Calculated properties

Ga4STe3 [P3m1, #156] (-2% (0001) biaxial strain) was studied in PET-OMat-S+D3(BJ) (machine-learned potential) (remark: without LO-TO splitting), where its highest zone-center phonon frequency equals 298 cm⁻¹. Within SevenNet-l3i5+D3(BJ) (machine-learned potential), HLiNbO6Sb [R3, #146] (remark: without LO-TO splitting) is found to have a highest zone-center phonon frequency of 1263 cm⁻¹. Within PET-OMAD-S (machine-learned potential), B2 AlPt [Pm-3m, #221] (+0.75% (001) biaxial strain) (remark: without LO-TO splitting) is found to have a highest zone-center phonon frequency of 230 cm⁻¹. Hg2SeTe [P3m1] (on the lattice of Cd2SeTe) was studied in MACE-MPA-0 (machine-learned potential) (remark: without LO-TO splitting), where its highest zone-center phonon frequency equals 139 cm⁻¹. Within DFT (PBEsol), elpasolite Cl6Cs2LaLi (shear strain of +1.5% between the [001] and [110] directions) (remark: without LO-TO splitting) is found to have a highest zone-center phonon frequency of 275 cm⁻¹. hexagonal BN (+1.6% [1-100] uniaxial strain, lateral dimensions fixed) was studied in rev-vdW-DF2 (remark: without LO-TO splitting), where its highest zone-center phonon frequency equals 1312 cm⁻¹. Experiment gives unstrained BN (hexagonal, AA' stacking, P63/mmc) a highest zone-centre phonon of 1366 cm⁻¹ (Raman spectroscopy). Within rVV10, MoSTe [R3m, #160] (-1% uniaxial strain parallel to [1-100]) (remark: without LO-TO splitting) is found to have a highest zone-center phonon frequency of 392 cm⁻¹. Within DFT (PBEsol), AlAsGaSb [R3m, #160] (shear strain of +2.25% between the [0001] and [1-100] directions) (remark: without LO-TO splitting) is found to have a highest zone-center phonon frequency of 351 cm⁻¹. Within MACE-MPA-0 (machine-learned potential), In2NP [P-4m2, #115] (in the In2NAs lattice) (remark: without LO-TO splitting) is found to have a highest zone-center phonon frequency of 371 cm⁻¹. Hf2O8TiZr [P-42m, #111] was studied in DFT (PBEsol) (remark: without LO-TO splitting), where its highest zone-center phonon frequency equals 729 cm⁻¹. Within DFT (PBEsol), Ga2InP3 [I-4m2, #119] (-3.6% uniaxial strain parallel to [100]) (remark: without LO-TO splitting) is found to have a highest zone-center phonon frequency of 367 cm⁻¹. Within DFT (PBE), zinc-blende CdS [F-43m] (+1.5% uniaxial strain along [111], other dimensions held) (remark: without LO-TO splitting) is found to have a highest zone-center phonon frequency of 212 cm⁻¹. In experiments on CdS (F-43m), the highest zone-centre phonon is 246 cm⁻¹ (film, 4.1 nm, 100 K, in situ resonant Raman). MgLa2SiO6 [P4/mmm] was studied in SevenNet-l3i5 (machine-learned potential) (remark: without LO-TO splitting), where its highest zone-center phonon frequency equals 887 cm⁻¹. lonsdaleite-type Sn was studied in GFN1-xTB (tight binding) (remark: without LO-TO splitting), where its highest zone-center phonon frequency equals 224 cm⁻¹. In experiments on Sn (β-Sn, I41/amd), the highest zone-centre phonon is 126.6 cm⁻¹ (Γ5 mode, zero-pressure value of fit to pressure data, Raman spectroscopy). Within PET-MAD-S 1.6 (machine-learned potential), Ru4Ge3Si [R3] (remark: without LO-TO splitting) is found to have a highest zone-center phonon frequency of 388 cm⁻¹. Within SevenNet-l3i5 (machine-learned potential), AgF6GeRb [P3m1, #156] (remark: without LO-TO splitting) is found to have a highest zone-center phonon frequency of 561 cm⁻¹. K3O9Sb2Ta [P-3m1, #164] was studied in MACE-MPA-0+D3(BJ) (machine-learned potential) (remark: without LO-TO splitting), where its highest zone-center phonon frequency equals 839 cm⁻¹. Within DFT (PBEsol), antifluorite Rb2S (remark: without LO-TO splitting) is found to have a highest zone-center phonon frequency of 146 cm⁻¹. GaP [F-43m, #216] (in the InP lattice) was studied in MACE-MPA-0 (machine-learned potential) (remark: without LO-TO splitting), where its highest zone-center phonon frequency equals 244 cm⁻¹. When unstrained GaP (zinc blende, F-43m) is measured, the highest zone-centre phonon is 367 cm⁻¹ (Raman spectroscopy). Within SevenNet-0 (machine-learned potential), AlGaO6Sc2 [P-6m2, #187] (remark: without LO-TO splitting) is found to have a highest zone-center phonon frequency of 744 cm⁻¹. Lu2MgO4 [I4/mmm, #139] (at a pressure of 1.5 GPa) was studied in MACE-MPA-0+D3(BJ) (machine-learned potential) (remark: without LO-TO splitting), where its highest zone-center phonon frequency equals 937 cm⁻¹. Al2Cu [I4/mmm, #139] (at a pressure of 6 GPa) was studied in SevenNet-l3i5 (machine-learned potential) (remark: without LO-TO splitting), where its highest zone-center phonon frequency equals 337 cm⁻¹. ScYBiAlO6 [R3] was studied in DFT (PBE) (remark: without LO-TO splitting), where its highest zone-center phonon frequency equals 629 cm⁻¹. Within DFT (PBEsol), O2Ti-II [Pbcn, #60] (remark: without LO-TO splitting) is found to have a highest zone-center phonon frequency of 805 cm⁻¹. In experiments on O2Ti (rutile, P42/mnm), the highest zone-centre phonon is 826 cm⁻¹ (B2g, highest Raman-active mode).